compound; space group; case; method; remark; result; observed
manganese aluminum (MnAl); Imma, no. 74; ferromagnetic; DFT (r2SCAN); -; "mean density of states in a window of roughly ±0.4 eV centred on EF 0.651 states/eV per atom; DOS spin polarization near EF 2.04 %; largest single-site spin moment (m_max) 2.719 μ_B"; MnAl (τ, P4/mmm): ordered moment = 1.94 μB (for Mn)
Au3NO3Se; R3c; -; DFT-PBEsol; -; θD from the mean sound velocity 145.5 K; -
tantalum metal (Ta); Fd-3m, no. 227; -; DFT (r2SCAN); -; bulk modulus B0 203 GPa; Ta (bcc, Im-3m): bulk modulus = 200 GPa
P4SO6; P21/c, no. 14; -; rMGGAC; -; computed Eg^dir 4.270 eV; -
MnCaAs2; I4/mmm, no. 139; at p = 1.5 GPa; DFT-PBEsol; -; "mean density of states in a window of roughly ±0.2 eV centred on EF 0.369 states/eV per atom; largest single-site spin moment (m_max) 2.871 μ_B"; -
Nb2ZrSi2C5; P3m1, no. 156; -; DFT (r2SCAN); -; mean density of states in a window of roughly ±0.2 eV centred on EF 0.330 states/eV per atom; -
RuAu7; Fm-3m; -; PET-OMat-S (machine-learned potential); without LO-TO splitting; maximum zone-center phonon frequency (no LO-TO splitting) 153 1/cm; -
In4Mn2Sc; I4/mmm, no. 139; -; DFT (r2SCAN); -; E_form -0.14 eV atom⁻¹; -
Al3Sc9N2; P-3m1, no. 164; under biaxial strain of +3% in the (0001) plane; MACE-MPA-0 (machine-learned potential); -; average volume per atom 19.7 Å³ per atom; -
stannic oxide (SnO2); Fd-3m, no. 227; uniaxial strain ε = -1.2% along [110]; DD-r2SCANH; -; computed Eg^dir 5.113 eV; unstrained SnO2 (P42/mnm): band gap = 3.6 eV (bulk)
LuCuO3; Pm-3m; on the lattice of LaCuO3; vdW-DF-cx; -; mean density of states in a window of roughly ±0.2 eV centred on EF 0.220 states/eV per atom; -
Al3Ga2BN6; R3, no. 146; -; PET-OMat-S (machine-learned potential); -; minimum optical phonon frequency ω_min at the Γ point (imaginary modes negative) 182.1 1/cm; -
Co4ZrHf; F-43m, no. 216; -; MN15-L; -; mean density of states in a window of roughly ±0.2 eV centred on EF 1.218 states/eV per atom; -
Al2Ag2SeS3; C2, no. 5; -; DFT (r2SCAN); -; computed band gap Eg 2.30 eV; -
cadmium germanium phosphide chalcopyrite; -; under biaxial strain of +1.6% in the (110) plane; PET-OMAD-S (machine-learned potential); -; average volume per atom 22.6 Å³ per atom; unstrained CdGeP2 (I-42d): volume = 22.15 Å³/atom (diffraction)
Al2W5C3; R-3m, no. 166; at p = 5 GPa; DFT (r2SCAN); -; mean density of states in a window of roughly ±0.2 eV centred on EF 0.599 states/eV per atom; -
V2NbMoC3; R3m, no. 160; -; MS-PBEl; -; mean density of states in a window of roughly ±0.2 eV centred on EF 0.565 states/eV per atom; -
W3Zr5; P4/mmm, no. 123; -; SevenNet-l3i5 (machine-learned potential); doubtful: it relaxed to a cell whose proportions differ from the given one's by over 8%; bulk modulus B0 119 GPa; -
HgCdMgS3; C2221, no. 20; -; rMS-RPBEl; -; conduction-band effective mass 0.18 mₑ; -
Hf2Mg2SbAs; Cmcm, no. 63; under biaxial strain of -1% in the (001) plane; DFT (r2SCAN); -; "unit cell dimension a 5.931 Å; unit-cell parameter b 14.28 Å; c-axis length 6.012 Å; calculated density 7.856 g/cm3; mean nearest-neighbor separation 2.793 Å; distance from magnesium to the closest atom in its first coordination shell 2.742 Å"; -
RuAlO3; Pm-3m, no. 221; -; DFT-PBEsol; doubtful; mean density of states in a window of roughly ±0.2 eV centred on EF 0.718 states/eV per atom; -
Li2CuBiS4; Pc; -; rSCAN; -; computed band gap Eg 0.23 eV; -
C4H4TlI3N2; P-1, no. 2; -; HSE06+D3(BJ); doubtful; conduction-band effective mass 1.95 mₑ; -
LiVRhTl; F-43m; on the lattice of LiTaRhTl; DFT (r2SCAN); -; bulk modulus B0 105 GPa; -